CsCl-type PdLi [Pm-3m] by GGA-PBEsol → volume per atom 12.9 A^3/atom [expt.: volume = 13.19 Å³/atom (diffraction)]
ordered Cd0.5Hg0.5Te [P-4m2] by PBE+D3(BJ) → volume per atom 35.2 A^3/atom
ordered PbSe0.5Te0.5 [Pm] by PET-MAD-S 1.6 (machine-learned potential) → volume per atom 32.4 A^3/atom
HfTiSi3Ge [Cm] by GGA-PBEsol → volume per atom 15.3 A^3/atom
sudburyite (PdSb) by rSCAN → volume per atom 20.6 A^3/atom [expt.: volume = 20.10 Å³/atom (diffraction)]
Ga2Cu9Au [P3m1] by SevenNet-l3i5 (machine-learned potential) → volume per atom 13.2 A^3/atom
LiC [Immm], -0.75% biaxial strain in the (100) plane by PET-OMAD-S (machine-learned potential) → volume per atom 11.2 A^3/atom [expt.: unstrained LiC (Immm): volume = 11.99 Å³/atom (diffraction)]
Rh2O3 [R-3c], at 1.5 GPa by PET-OMat-S (machine-learned potential) → volume per atom 10.7 A^3/atom
GeSi3 [P-4m2] by GFN1-xTB (tight binding) → volume per atom 22.6 A^3/atom
PdTi2ZrSi4 [Pm], +3% uniaxial strain along [010] by GGA-PBEsol → volume per atom 15.5 A^3/atom
AlB2As3 [Cmc21], at 16 GPa by GGA-PBE → volume per atom 14.8 A^3/atom
CuPtCo [P3m1] by GGA-PBEsol → volume per atom 12.6 A^3/atom
Ruddlesden-Popper ZrBa2O4 by rigid-ion Morse (force field) → volume per atom 17.0 A^3/atom [expt.: volume = 17.16 Å³/atom (diffraction)]
Zr2SiN4 [R3m] by SevenNet-0 (machine-learned potential) → volume per atom 12.1 A^3/atom
ordered K0.5Li0.5NbO3 [R3m] by SevenNet-0 (machine-learned potential) → volume per atom 16.8 A^3/atom
In2ScLuN4 [Cm] by r²SCAN → volume per atom 12.6 A^3/atom